Crystal	Space group	Case	expt.	Theory	Result
PbSi4C2Ge3	Imm2	-	-	DFT (r2SCAN)	density 5.172 g/cm³; mean distance to the nearest neighbour 2.100 Å; lattice constant a 3.181 Å; lattice constant b 20.06 Å; lattice constant c 5.650 Å; mean distance from the Pb site to its 2 nearest neighbours 2.734 Å
Cd2HgS2Te	Imm2, orthorhombic	-	-	DFT (r2SCAN)	density 5.980 g/cm³; mean distance to the nearest neighbour 2.611 Å; lattice constant a 4.346 Å; lattice constant b 4.352 Å; lattice constant c 18.12 Å; mean distance from the Hg site to its 4 nearest neighbours 2.701 Å
TiRu2PtAl2	Cmmm, orthorhombic	-	-	DFT (r2SCAN)	density 9.924 g/cm³; mean distance to the nearest neighbour 2.592 Å; lattice constant a 4.283 Å; lattice constant b 12.52 Å; lattice constant c 3.115 Å; mean distance from the Pt site to its 8 nearest neighbours 2.648 Å
Ge	Cmcm	-	Ge (diamond cubic, Fd-3m): density 5.36 g/cm³	DFT (r2SCAN)	density 5.284 g/cm³; mean distance to the nearest neighbour 2.452 Å; mean distance from Ge to its 4 nearest neighbours 2.457 Å
NbRuCu2	P4/mmm, tetragonal	-	-	DFT (r2SCAN)	density 9.785 g/cm³; mean distance to the nearest neighbour 2.571 Å; lattice constant a 3.636 Å; lattice constant c 4.121 Å; mean distance from the Cu site to its 12 nearest neighbours 2.689 Å
CaBiS2Br	C2/m	-	-	r2SCAN+D3(BJ)	density 4.847 g/cm³; mean distance to the nearest neighbour 2.711 Å; lattice constant a 13.30 Å; lattice constant b 4.038 Å; lattice constant c 10.03 Å; β of the conventional cell 90.20 °
ScN	P4_2/mnm, tetragonal	-	ScN (B1, Fm-3m): density 4.21 g/cm³	hybrid DFT (HSE06)	density 3.318 g/cm³; mean distance to the nearest neighbour 2.087 Å; lattice constant a 5.762 Å; lattice constant c 3.556 Å; mean distance from Sc to its 4 nearest neighbours 2.097 Å
TaCo2Al	P4/mmm, tetragonal	-	-	DFT (r2SCAN)	density 10.76 g/cm³; mean distance to the nearest neighbour 2.503 Å; lattice constant a 2.779 Å; lattice constant c 6.506 Å; mean distance from the Co site to its 13 nearest neighbours 2.653 Å
WRu2Cu	Fm-3m, cubic	-	-	DFT (r2SCAN)	density 13.58 g/cm³; mean distance to the nearest neighbour 2.614 Å; lattice constant a 6.036 Å; mean distance from the Ru site to its 12 nearest neighbours 2.748 Å
scheelite-type AgTcO4	-	-	a = 5.303, c = 11.81 Å (100 K, diffraction)	DFT (PBEsol)	density 5.721 g/cm³; lattice constant c 11.33 Å
LaAuGa3	I4mm, tetragonal	-	-	DFT (r2SCAN)	density 8.814 g/cm³; mean distance to the nearest neighbour 2.685 Å; lattice constant a 4.384 Å; lattice constant c 10.69 Å; mean distance from the Au site to its 5 nearest neighbours 2.555 Å
Lu3Sb2S	P-3m1, trigonal	-	-	DFT (r2SCAN)	density 8.869 g/cm³; mean distance to the nearest neighbour 2.895 Å; lattice constant a 4.141 Å; lattice constant c 10.09 Å; mean distance from the Lu site to its 6 nearest neighbours 2.926 Å
NaAl2S3I	Cm, monoclinic	-	-	DFT (r2SCAN)	density 2.679 g/cm³; mean distance to the nearest neighbour 2.361 Å; lattice constant a 12.49 Å; lattice constant b 3.753 Å; lattice constant c 7.977 Å; β of the conventional cell 96.09 °
Pd5SnP	P4/mmm, tetragonal	-	-	DFT (r2SCAN)	density 10.37 g/cm³; mean distance to the nearest neighbour 2.531 Å; lattice constant a 3.956 Å; lattice constant c 6.978 Å; mean distance from the Sn site to its 12 nearest neighbours 2.849 Å
L12 PtPd3	Pm-3m	-2% biaxial strain in the (001) plane	-	DFT (r2SCAN)	density 14.42 g/cm³; mean distance to the nearest neighbour 2.711 Å; shortest distance from Pd to its first shell of neighbours 2.711 Å; longest distance from Pd to its first shell of neighbours 2.781 Å; strain normal to the (001) plane 2.972 %
Cd2Ge2AsP3	C2	-	-	DFT (r2SCAN)	density 4.829 g/cm³; mean distance to the nearest neighbour 2.405 Å; lattice constant a 12.36 Å; lattice constant b 5.794 Å; lattice constant c 5.835 Å; β of the conventional cell 117.7 °
Hf4InB2P	P-6m2, hexagonal	-	-	DFT (r2SCAN)	density 10.39 g/cm³; mean distance to the nearest neighbour 2.507 Å; lattice constant a 3.453 Å; lattice constant c 13.64 Å; mean distance from the Hf site to its first shell of neighbours 2.469 Å
Cd3SeSTe	C222_1, orthorhombic	-	-	hybrid DFT (HSE06)	density 5.362 g/cm³; mean distance to the nearest neighbour 2.627 Å; lattice constant a 6.211 Å; lattice constant b 18.49 Å; lattice constant c 6.210 Å; mean distance from Se to its 4 nearest neighbours 2.679 Å
In3Ga2AlSb6	P3m1, trigonal	-	-	DFT (r2SCAN)	density 5.353 g/cm³; mean distance to the nearest neighbour 2.728 Å; lattice constant a 4.476 Å; lattice constant c 22.20 Å; mean distance from the Sb site to its 4 nearest neighbours 2.754 Å
NbW2Si6	C222, orthorhombic	-	-	DFT (r2SCAN)	density 8.475 g/cm³; mean distance to the nearest neighbour 2.546 Å; lattice constant a 4.681 Å; lattice constant b 8.050 Å; lattice constant c 6.542 Å; mean distance from the W site to its 10 nearest neighbours 2.644 Å
In6P2AsSb3	P3m1	-	-	DFT (r2SCAN)	density 5.347 g/cm³; mean distance to the nearest neighbour 2.673 Å; lattice constant a 4.431 Å; lattice constant c 21.76 Å; mean distance from the In site to its 4 nearest neighbours 2.718 Å
BeZn3Se2Te2	Pmm2, orthorhombic	-	-	DFT (r2SCAN)	density 5.328 g/cm³; mean distance to the nearest neighbour 2.470 Å; lattice constant a 4.077 Å; lattice constant b 4.089 Å; lattice constant c 11.56 Å; mean distance from the Zn site to its 4 nearest neighbours 2.538 Å
Cs2K2OCl2	I4/mmm	-	-	hybrid DFT (HSE06)	density 3.008 g/cm³; mean distance to the nearest neighbour 2.893 Å; lattice constant a 5.210 Å; mean distance from the Cl site to its 9 nearest neighbours 3.603 Å
RbTaSI2Cl2	C2, monoclinic	-	-	DFT (PBEsol)	density 4.328 g/cm³; mean distance to the nearest neighbour 2.576 Å; lattice constant a 13.48 Å; lattice constant b 4.877 Å; lattice constant c 7.354 Å; β of the conventional cell 98.40 °
Pd2In3	P-3m1, trigonal	-	-	DFT (r2SCAN)	density 9.268 g/cm³; mean distance to the nearest neighbour 2.756 Å; shortest distance from In to its first shell of neighbours 2.755 Å; longest distance from In to its first shell of neighbours 3.289 Å
KCl2F	P4/mmm	-	-	DFT (r2SCAN)	density 2.194 g/cm³; mean distance to the nearest neighbour 2.302 Å; lattice constant a 3.752 Å; lattice constant c 6.936 Å; mean distance from the K site to its 4 nearest neighbours 2.653 Å
Mg4NbVAs6	Cm, monoclinic	-	-	DFT (r2SCAN)	density 4.088 g/cm³; mean distance to the nearest neighbour 2.504 Å; lattice constant a 7.684 Å; lattice constant b 13.53 Å; lattice constant c 5.397 Å; β of the conventional cell 90.14 °
WMoRu3Ag3	Amm2, orthorhombic	-	-	DFT (r2SCAN)	density 12.22 g/cm³; mean distance to the nearest neighbour 2.609 Å; lattice constant a 4.467 Å; lattice constant b 5.583 Å; lattice constant c 9.883 Å; mean distance from the Ag site to its 12 nearest neighbours 2.817 Å
Zr2TaSi6	C222	-	-	DFT (r2SCAN)	density 6.219 g/cm³; mean distance to the nearest neighbour 2.629 Å; lattice constant a 4.896 Å; lattice constant b 8.557 Å; lattice constant c 6.781 Å; mean distance from the Ta site to its 10 nearest neighbours 2.766 Å
Hg2MgZn3S6	Cm, monoclinic	-	-	hybrid DFT (HSE06)	density 5.043 g/cm³; mean distance to the nearest neighbour 2.400 Å; lattice constant a 19.71 Å; lattice constant b 3.973 Å; lattice constant c 6.892 Å; β of the conventional cell 96.72 °
Zn2Hg2SeTe3	P3m1	-	-	DFT (r2SCAN)	density 6.759 g/cm³; mean distance to the nearest neighbour 2.662 Å; lattice constant a 4.402 Å; lattice constant c 14.55 Å; mean distance from the Zn site to its 4 nearest neighbours 2.673 Å
Zr3Ti3CuSe2	P-62m, hexagonal	-	-	DFT (r2SCAN)	density 6.724 g/cm³; mean distance to the nearest neighbour 2.655 Å; lattice constant a 7.039 Å; lattice constant c 3.677 Å; mean distance from the Cu site to its 6 nearest neighbours 2.504 Å